BaLaAlTe4 (P21/m, No. 11); r2SCAN+rVV10; electron effective mass at 6° from [10$\bar{1}$]: 0.43 m₀; electron effective mass along b: 0.55 m₀; electron effective mass at 8° from [101]: 0.59 m₀
hexagonal BaTcO$_{3}$; r2SCAN; electron eff. mass (ab plane): 5.1 m₀; conduction-band effective mass along c: 0.99 m₀
orthorhombic strontium lead sulfide (SrPb$_{4}$S$_{5}$) (Immm); r2SCAN+rVV10; electron effective mass along b: 0.27 m₀; electron mass parallel to the a-axis: 0.32 m₀; conduction-band effective mass along c: 1.6 m₀
trigonal sodium copper cadmium fluoride (NaCuCdF$_{6}$) (P$\bar{3}$1c); r2SCAN; electron eff. mass (ab plane): 31 m₀; conduction-band effective mass along c: 49 m₀
tetragonal RaIF (P4/nmm); r2SCAN+rVV10; electron eff. mass (ab plane): 0.37 m₀; conduction-band effective mass along c: 0.93 m₀
Bi2Te3 (Pnma); r2SCAN+rVV10; conduction-band effective mass along c: 0.27 m₀; electron mass parallel to the a-axis: 0.27 m₀; electron effective mass along b: 0.31 m₀ [experiment: Bi2Te3 (rhombohedral tetradymite, R-3m): electron mass 0.06 m_e (in the basal plane, quantum oscillations); Bi2Te3 (tetradymite, R-3m): electron mass 0.58 m_e (density-of-states)]
monoclinic Y$_{4}$Te$_{3}$Se$_{2}$S$_{2}$ (C2/m); r2SCAN+rVV10; electron effective mass at 3° from [10$\bar{1}$]: 0.18 m₀; electron effective mass along b: 1.9 m₀; electron effective mass at 3° from [101]: 3.8 m₀
rhombohedral Na$_{6}$Pb$_{3}$P$_{4}$S$_{16}$ (R3m); r2SCAN; electron eff. mass (ab plane): 2.6 m₀; conduction-band effective mass along c: 0.99 m₀